Calculated properties

BaTlSb (10-10) surface in P63mc, slab thickness = 8.4 Å by WC → calculated E_g 0.44 eV
melilite-type distrontium magnesium disilicate by DFT-HSE06 → calculated E_g 6.31 eV; vs lab value: optical gap 7.29 eV (powder, 10 K, host exciton peak in synchrotron VUV excitation spectrum)